Simulation summary

| compound | symmetry | case | theory | remark | calculated band gap [eV] | experiment |
|---|---|---|---|---|---|---|
| NaCuTe2 | P4/nmm, tetragonal | - | DFT-HSE06 | - | 0.00 | - |
| zirconium molybdate | C2/c, monoclinic | - | DFT-HSE06 | - | 4.38 | - |
| Y2SnTe | P4/mmm, tetragonal | - | DFT-HSE06 | - | 0.00 | - |
| wurtzite-derived Mg2PN3 | - | - | an optimally tuned hybrid | - | 5.99 | band gap = 5.0 eV (powder, diffuse reflectance) |
| MgGa2SiN4 | I-42m, tetragonal | - | DFT-HSE06 | - | 4.19 | - |
| AgSbSe3 | Pnma, orthorhombic | - | r²SCANh | - | 0.00 | - |
| NaSmSe2 | R-3m, rhombohedral | - | DFT-HSE06 | 4f levels left out | 2.54 | - |
| PbTeSe3 | Pnma | - | HSE06 with spin-orbit coupling | - | 0.35 | - |
| LaSbS3 | P2_1/c, monoclinic | - | HSE06 with spin-orbit coupling | - | 2.24 | - |
| Pt3SiC32S16F48 | P-1 | - | DFT-HSE06 | - | 1.16 | - |
| Cs3(SH)S | P2_1/c, monoclinic | start: r²SCAN | GW (G₀W₀@r²SCAN) | - | 3.66 | - |
| magnesium zirconate | R-3, rhombohedral | - | DFT-HSE06 | - | 6.31 | - |
| Ca4Bi2O | I4/mmm | - | G0W0 with spin-orbit coupling | - | 1.46 | - |
| V4Ni2N | Fd-3m, cubic | - | DFT-r2SCAN | - | 0.00 | - |
| Rb2MnO4 | Pnma | - | DFT-HSE06 | - | 1.90 | - |
| Al5Sb3Te3 | Pmm2, orthorhombic | - | DD-r²SCANH with spin-orbit coupling | - | 1.69 | - |
| MgSnAsP | I2_12_12_1, orthorhombic | - | G0W0 with spin-orbit coupling | - | 1.85 | - |
| Cu2In2Te3S | C2, monoclinic | - | DFT-HSE06 | - | 0.95 | - |
| KMgSb | P4/nmm, tetragonal | - | DFT-HSE06 | - | 1.88 | - |
| α-bismuth tantalate | - | start: r²SCAN | GW (G₀W₀@r²SCAN) | - | 4.62 | BiTaO4 (phase not stated): band gap = 2.6 eV |
| Ca3CdO4 | Cmmm, orthorhombic | - | DFT-HSE06 | - | 4.20 | - |
| nickel arsenate | P2_1/c, monoclinic | - | r²SCAN+U | - | 3.29 | - |
| ThRhSb | F-43m, cubic | - | DD-r²SCANH with spin-orbit coupling | - | 1.11 | - |
| Sr23CuNb4O32 | Cm | - | DFT-HSE06 | - | 1.08 | - |
| TiSnO4 | P-42_1m, tetragonal | - | DFT-HSE06 | - | 3.53 | - |
| Y3Si5ON9 | Pbcm, orthorhombic | - | DFT-HSE06 | - | 3.82 | band gap = 4.0 eV (powder) |
| CaGa2Te4 | Cccm, orthorhombic | - | DD-r²SCANH with spin-orbit coupling | - | 1.03 | - |
| Bi8NiSi7O28 | P1, triclinic | - | DFT-HSE06 | - | 0.68 | - |
| Co6Al19 | C2/m, monoclinic | - | DFT-r2SCAN | - | 0.00 | - |
| CuCdGaS3 | Cm | - | DD-RSH-CAM with spin-orbit coupling | - | 2.00 | - |
| vanadium pentoxide | C2/m, monoclinic | - | DFT-HSE06 | - | 3.14 | V2O5 (Pmmn): band gap = 2.1 eV |
| Ca3TeO6 | R-3 | - | DD-r²SCANH with spin-orbit coupling | - | 6.71 | - |